Sc2Al in P6_3/mmc | PBE0 | lattice constant a 4.888 Å | unit-cell parameter c 6.153 Å; vs measured: a = 4.888, c = 6.166 Å (Ni2In type, powder, X-ray diffraction)
C1b MnPtSn | DFT-PBEsol | formation energy from the elements -0.23 eV per atom
B1 sodium hydride | hybrid DFT (HSE06) | formation energy from the elements -0.23 eV per atom; vs measured: formation enthalpy = -56.6 kJ/mol, or -0.293 eV/atom (NaCl type, 298 K)
Fe3P in I-4 | revPBE | C33 271 GPa | C44 82.6 GPa | C66 90.7 GPa
zinc-blende cuprous bromide | OFR2 | cell volume per atom 21.8 Å3/atom; vs measured: volume = 23.09 Å³/atom (diffraction)
D022 TaPd3 | vdW-DF3-opt2 | formation energy from the elements -0.51 eV per atom; vs measured: formation enthalpy = -144.4 kJ/mol (direct synthesis calorimetry at 1473 K)
BeAlSiO4(OH) in P2_1/c | BEEF-vdW | bulk modulus 144 GPa; vs measured: bulk modulus = 159 GPa (euclase, single crystal, isothermal, pressure derivative assumed 4, static compression)
Mg2Cu in Fddd | r2SCAN+D4 | lattice constant a 5.205 Å | lattice parameter b 8.935 Å | unit-cell parameter c 18.149 Å; vs measured: a = 9.07 Å (oF48, on the paper's own axes)
titanic chloride (TiCl4) in P2_1/c | DFT-PBE | cell volume per atom 41.5 Å3/atom; vs measured: volume = 29.62 Å³/atom (150 K, diffraction)
cubic Laves phase YRh2 | SCAN | formation energy from the elements -0.82 eV per atom; vs measured: formation enthalpy = -196.2 kJ/mol (powder, direct synthesis calorimetry at 1473 K)
Ba3InS4Cl in I4/mcm | hybrid DFT (HSE06) | formation energy from the elements -1.98 eV per atom
defect chalcopyrite zinc indium telluride | DFT (r2SCAN) | formation energy from the elements -0.51 eV per atom
hcp magnesium metal | optB86b-vdW | bulk modulus 36 GPa; vs measured: bulk modulus = 35.6 GPa (polycrystal)
DyVO4 in I41/amd | DFT (LDA) | cell volume per atom 12.7 Å3/atom; vs measured: volume = 13.42 Å³/atom (diffraction)
potassium tantalum oxide (KTaO3) in Pm-3m, on the r2SCAN structure | HISS | theoretical minimum direct energy gap 5.02 eV; vs measured: smallest direct gap = 4.15 eV (295 K, spectroscopic ellipsometry)
MgCr2O4 in Cmcm | rVV10 | theoretical band gap 1.25 eV; vs measured: MgCr2O4 (Fd-3m): band gap = 3.47 eV (nanostructure, UV-vis absorbance)
stibnite Sb2S3 in Pnma | BLYP (remark: it relaxed far from the starting structure; of the electrons alone, at long wavelengths) | optical refractive index 2.74 | Δn 1.21; vs measured: refractive index = 4.46 (stibnite, at 589.3 nm, 293 K), size of the birefringence = 0.22 (stibnite, single crystal, at 656 nm, difference of two measured principal indices)
rock-salt LaP in Fm-3m | PBE0 | theoretical minimum direct energy gap 1.07 eV
triiron aluminide (Fe3Al) in Fm-3m | RPBE | lattice constant a 5.803 Å; vs measured: a = 5.78 Å (DO3, quoted for 25-35 at.% Al)
rock-salt rubidium bromide | revPBE | bulk modulus 9 GPa; vs measured: bulk modulus = 13 GPa (NaCl structure, 298 K, adiabatic)
wurtzite CdSe in P63mc, on the r2SCAN+rVV10 structure | r2SCAN+rVV10 with independent particles and G0W0's gap | ε_∞ 5.87; vs measured: electronic permittivity = 5.98 (wurtzite, averaged)
Nb5Ga3 in I4/mcm | revTPSS | cell volume per atom 16.5 Å3/atom; vs measured: volume = 16.78 Å³/atom (diffraction)
chalcopyrite ZnSnAs2 in I-42d | vdW-DF2 | shear modulus (isotropic average) 25.2 GPa | polycrystalline Young's modulus E 62.6 GPa | polycrystalline Poisson's ratio ν 0.244 | C11 63.1 GPa | C12 29.6 GPa | C13 29.4 GPa; vs measured: Young's modulus = 97.7 GPa
Na2B8O13 in P21/c | AM05 | cell volume per atom 11.2 Å3/atom; vs measured: volume = 10.47 Å³/atom (diffraction)